| crystal | symmetry | system | method | remark | result | expt. |
|---|---|---|---|---|---|---|
| Cu2Ga2Al4TeS9 | P1 | - | DD-r2SCANH with spin-orbit coupling | - | calculated band gap 3.05 eV | - |
| hexagonal InIrTh(11-21) slab | P-62m | - | r²SCAN | on the ThIr side of (11−21), nearest to Ir and Th | energy of CH4's fragments side by side in r2SCAN 0.29 eV | - |
| tetragonal BeZn6HgTe8 | P-42m | - | r2SCAN+rVV10 | - | volume 28.1 Å³/atom | - |
| orthorhombic InLi3SiSe5(010) slab | Pna21 | against: water | HSE06, as a correction to r2SCAN+rVV10 | from the mean of two faces 0.3 eV apart | ionisation energy by HSE06 6.77 eV; electron affinity by HSE06 3.69 eV | - |
| hexagonal Ga3Pa | P63/mmc | - | r²SCAN | - | volume 19.0 Å³/atom | - |
| cubic mercury indium sulfide | Fd-3m | neutral point defect V_{In}, In-rich conditions | r²SCAN | - | defect formation energy 4.36 eV | - |
| tetragonal Zn3GeAs2S2 | P-4m2 | - | r²SCAN | - | net moment 0.00 μB/atom | - |
| CsNaCa2Re2O10 | P4/nmm | - | r²SCAN | - | energy of formation -2.34 eV/atom | - |
| monoclinic ZrMgY2O6 | P21/c | - | r2SCANh | - | static permittivity 22.1 | - |
| orthorhombic InNaGeSe4 | I222 | - | r2SCAN+rVV10 | - | bulk modulus 21 GPa | - |
| hexagonal Mo2Ti3SiC4(0001) slab | P63/mmc | - | r²SCAN | - | surface energy 1.91 J/m2 | - |
| monoclinic IrHf3Si3 | C2/m | - | r²SCAN | - | bulk modulus 181 GPa | - |
| tetragonal TiBa3O5 | P4/ncc | - | r²SCAN | - | bulk modulus 57 GPa | - |
| RbSn2As2 | R-3m | - | r2SCAN+rVV10 | - | energy of formation -0.36 eV/atom | - |
| GeAs | C2/c | - | r2SCANh | - | calculated least direct gap 2.09 eV; calculated band gap with spin-orbit coupling 1.78 eV; density 4.63 g/cm³; energy above competing phases 26 meV/atom | GeAs (monoclinic layered, C2/m): band gap 0.8 eV (single crystal, 77 K, scanning tunnelling spectroscopy); GeAs (tetragonal high-pressure phase (distorted NaCl), quenched, I4mm): density 6.1 g/cm³ (X-ray density) |
| tetragonal Pt5CrSi(001) slab | P4/mmm | - | RPBE | - | adsorption energy of CO by RPBE -1.02 eV | - |
| trigonal W18RuS35 | P3m1 | - | vdW-DF3-opt2 | the magnetic order is undecided | largest atomic moment 1.51 μB; magnetisation 0.02 T | - |
| orthorhombic Ba3PdP8F48(010) slab | Amm2 | - | r2SCAN+rVV10 | - | surface energy 0.21 J/m2 | - |
| monoclinic Co20CsAs6 | Cm | - | r²SCAN | - | bulk modulus 54 GPa | - |
| Na2In2Te3 | C2/m | - | r²SCAN | - | net moment 0.00 μB/atom | - |
| tetragonal W5Si6 | I4/mmm | - | r²SCAN | - | volume 13.8 Å³/atom | - |
| LiTaW3Te2S6 | P63/mmc | - | r²SCAN | - | energy of formation -0.88 eV/atom | - |
| orthorhombic ordered BeTe0.5Se0.5 | Pca21 | - | r2SCAN+rVV10 | - | bulk modulus 70 GPa | - |
| Nb2Au2Hg7Pb5S4 | Pm | - | r²SCAN | - | energy of formation -0.34 eV/atom | - |